First-principles data

When Cu4Mn4PAs3 (Amm2) is calculated with MACE-MPA-0 (machine-learned potential) (remark: not the ground state), the volume is 14.0 Å³/atom. We ran r²SCAN on ordered AlP0.5As0.5 (P-4m2) and found that its volume is 21.6 Å³/atom. We ran PBEsol on ordered Ta0.5Nb0.5N (P3m1) and found that its volume is 12.8 Å³/atom. Measurements on PbSnO3 (Fd-3m) find a volume of 15.39 Å³/atom (diffraction). When cubic perovskite PbSnO3 (Pm-3m) is calculated with PBEsol, the volume is 13.5 Å³/atom. When V2GaO4 (Fd-3m) ((110) in-plane biaxial strain of +1%) is calculated with LDA, the volume is 9.7 Å³/atom. When ZnFe2HfO6 (R3) is calculated with PET-OMat-S (machine-learned potential), the volume is 11.2 Å³/atom. When CsSr2V3O10 (P4/mmm) is calculated with PBE+U, the volume is 13.7 Å³/atom. When K5NaSe3 (P-62m) is calculated with PBEsol, the volume is 35.6 Å³/atom. We ran rigid-ion Morse (force field) on Ba2ZrSnO6 (P4/mmm) ((001) in-plane biaxial strain of +0.5%) and found that its volume is 14.5 Å³/atom. Measurements on NaTl (Fd-3m) find a volume of 25.97 Å³/atom (diffraction). We ran PBE on NaTl (P4/mmm) (ordered P4/mmm structure) and found that its volume is 30.2 Å³/atom. We ran PBE on SnAs2S2Te2 (I-4m2) and found that its volume is 25.8 Å³/atom. When PtPd2IrSi4 (Pm) is calculated with MACE-MPA-0 (machine-learned potential), the volume is 14.9 Å³/atom.